Calculated properties

According to PBEsol, cubic BaZrO3 (Pm-3m) has a ν_VRH of 0.250, a polycrystalline longitudinal elastic wave velocity v_l of 6.865 km/s, an isotropic aggregate V_S of 3.966 km/s and a Debye characteristic temperature from elastic data of 535.5 K. In experiments on BaZrO3 (Pm-3m), the Poisson's ratio is 0.237 (polycrystal, 96% dense, 298 K) and the Debye temperature is 544 K (from elastic constants, ultrasonic pulse echo). At the optB88-vdW level, TiPtSi (F-43m) shows a ν_VRH of 0.324, a polycrystalline longitudinal elastic wave velocity v_l of 5.364 km/s, an isotropic aggregate V_S of 2.739 km/s and a Debye characteristic temperature from elastic data of 354.4 K. According to PBEsol, half-Heusler GdNiBi has a ν_VRH of 0.253, a polycrystalline longitudinal elastic wave velocity v_l of 3.850 km/s, an isotropic aggregate V_S of 2.213 km/s and a Debye characteristic temperature from elastic data of 260.7 K. At the PBEsol level, LiCdF3 (Pm-3m) shows a ν_VRH of 0.381. At the LDA level, ordered Mg0.75Zn0.25O (Pm-3m) shows a ν_VRH of 0.211, a polycrystalline longitudinal elastic wave velocity v_l of 8.691 km/s, an isotropic aggregate V_S of 5.259 km/s and a Debye characteristic temperature from elastic data of 825.5 K. According to r²SCAN, rock-salt PbSe has a ν_VRH of 0.262, a polycrystalline longitudinal elastic wave velocity v_l of 3.408 km/s, an isotropic aggregate V_S of 1.937 km/s and a Debye characteristic temperature from elastic data of 208.0 K. As measured, it has a Poisson's ratio of 0.291 (isotropic average of measured elastic constants), a longitudinal speed of sound of 3200 m/s, or 3.2 km/s (300 K, ultrasonic pulse-echo), a transverse speed of sound of 1760 m/s (NaCl type) and a Debye temperature of 138 K (200 K, calorimetric). According to PBEsol, ordered Ba0.5Sr0.5NbO3 (Fm-3m) has a ν_VRH of 0.291, a polycrystalline longitudinal elastic wave velocity v_l of 6.988 km/s, an isotropic aggregate V_S of 3.795 km/s and a Debye characteristic temperature from elastic data of 532.8 K. At the PBEsol level, Cr3GaO (Pm-3m) shows a ν_VRH of 0.287, a polycrystalline longitudinal elastic wave velocity v_l of 7.418 km/s, an isotropic aggregate V_S of 4.056 km/s and a Debye characteristic temperature from elastic data of 608.5 K. At the PBEsol level, Hf3ZrC4 (Pm-3m) shows a ν_VRH of 0.201, a polycrystalline longitudinal elastic wave velocity v_l of 6.639 km/s, an isotropic aggregate V_S of 4.060 km/s and a Debye characteristic temperature from elastic data of 577.6 K. According to LDA, ordered BaSe0.75S0.25 (Pm-3m) has a ν_VRH of 0.265, a polycrystalline longitudinal elastic wave velocity v_l of 4.000 km/s, an isotropic aggregate V_S of 2.261 km/s and a Debye characteristic temperature from elastic data of 231.9 K. At the PBE level, BaTe (Fm-3m) (using the EuTe cell parameters) shows a ν_VRH of 0.361. According to PBEsol, ordered Sr0.5Ba0.5HfO3 (Fm-3m) has a ν_VRH of 0.246, a polycrystalline longitudinal elastic wave velocity v_l of 6.303 km/s, an isotropic aggregate V_S of 3.659 km/s and a Debye characteristic temperature from elastic data of 501.5 K. According to PBEsol, vacancy-ordered double perovskite Rb2SnCl6 (Fm-3m) has a ν_VRH of 0.272, a polycrystalline longitudinal elastic wave velocity v_l of 2.628 km/s, an isotropic aggregate V_S of 1.471 km/s and a Debye characteristic temperature from elastic data of 159.5 K. At the optB88-vdW level, SrTaO3 (Pm-3m) (using the BaTaO3 cell parameters) shows a ν_VRH of 0.277, a polycrystalline longitudinal elastic wave velocity v_l of 5.859 km/s, an isotropic aggregate V_S of 3.254 km/s and a Debye characteristic temperature from elastic data of 448.4 K. According to PBEsol, NaAsF6 (Fm-3m) (on the lattice of NaSbF6) has a ν_VRH of 0.256, a polycrystalline longitudinal elastic wave velocity v_l of 2.625 km/s, an isotropic aggregate V_S of 1.504 km/s and a Debye characteristic temperature from elastic data of 187.3 K. According to optB86b-vdW, TaGe (Fm-3m) (using the HfGe cell parameters) has a ν_VRH of 0.291, a polycrystalline longitudinal elastic wave velocity v_l of 3.959 km/s, an isotropic aggregate V_S of 2.149 km/s and a Debye characteristic temperature from elastic data of 263.6 K.